Calculated properties

Task: estimate the vdW-DF result for LaRh3Si2 (P6/mmm, no. 191) (remark: without LO-TO splitting).
Answer: highest zone-center phonon frequency 366 cm⁻¹

Task: estimate the DFT-LDA result for rock-salt CdS.
Answer: volume 19.2 Å³ per atom
Measurements on CdS (F-43m) find a volume of 24.81 Å³/atom (diffraction).

Q: What does LAK give for AlO4V (Cmmm, no. 65)?
A: The hole mass (harmonic mean over directions) is 1.767 m_e.

Task: estimate the DFT (PBE) result for NbV2Co4B7 (Cmcm).
Answer: net magnetic moment 0.06 μB per atom